Calculated properties

calcium lanthanum sulphide (CaLa$_2$S$_4$) (space group I-42d) (ε$_{biax}$ = -2% in the (001) plane) was studied in DFT (PBEsol) (remark: without LO-TO splitting), where its top zone-centre optical mode equals 300 cm⁻¹.

Within DFT (PBE), W$_2$Mo (space group Fmmm) (+1.5% [100] uniaxial strain) is found to have a longest W–neighbour distance in the first coordination sphere of 2.763 angstrom and a mean transverse normal strain of -0.419 %.

Within DFT (PBEsol), Ti$_2$AlGaO$_6$ (space group R3) (ε$_{biax}$ = -1.5% in the (0001) plane) is found to have a total magnetic moment per atom of 0.20 μ_B/atom.

A two-dimensional structure of tin(II) oxide (SnO) was studied in DFT-LDA, where its EA equals 3.30 eV.

Co3Al5 (space group Pm) was studied in DFT (PBEsol), where its heat of formation equals -0.32 eV atom⁻¹.

Within MACE-MPA-0+D3(BJ) (machine-learned potential), lithium metaniobate (LiNbO$_3$) (space group C2/m) (biaxially strained by +2% in the (001) plane, cell otherwise fixed) is found to have a total energy per atom referenced to zero strain of 7.166 meV per atom and an avg. in-plane stress (+ = tension) of 4.606 GPa.

A two-dimensional structure of W$_2$MoS$_6$ was studied in HSEsol, where its EA equals 3.81 eV.

Within DFT (PBEsol), hexagonal-diamond Ge (space group P63/mmc) is found to have a lattice parameter a of 4.006 angstrom, a unit cell dimension c of 6.604 angstrom, a ρ$_{calc}$ of 5.255 g/cm^3 and an average distance from each atom to its closest neighbor of 2.457 angstrom. Experiment gives Ge (P63/mmc) a = 3.986, c = 6.577 Å (nanostructure, synchrotron X-ray diffraction). Experiment gives Ge (cubic, Fd-3m) a density of 5.323 g/cm³ (298 K).

cesium hexabromoplatinate(IV) (Cs$_2$PtBr$_6$) (space group Fm-3m) was studied in GW (G₀W₀@PBEsol), where its calculated lowest direct bandgap equals 3.489 eV. In experiments on it, the optical gap is 1.88 eV (powder).

Within DFT-LDA, Ga$_2$Al$_3$P$_3$As$_2$ (space group Cm) (ε$_{biax}$ = -4.5% in the (100) plane) is found to have an electron effective mass of 0.33 mₑ.

Within r²SCAN+rVV10, boron nitride (BN) (space group Fmm2) (biaxially strained by +2.4% in the (010) plane, cell otherwise fixed) is found to have a total energy per atom referenced to zero strain of 33.48 meV per atom and an avg. in-plane stress (+ = tension) of 24.11 GPa.

PbSrFeBiO6 (space group F-43m) (at 6 GPa) was studied in DFT (PBEsol) (remark: not the ground state), where its total magnetic moment per atom equals 0.29 μ_B/atom.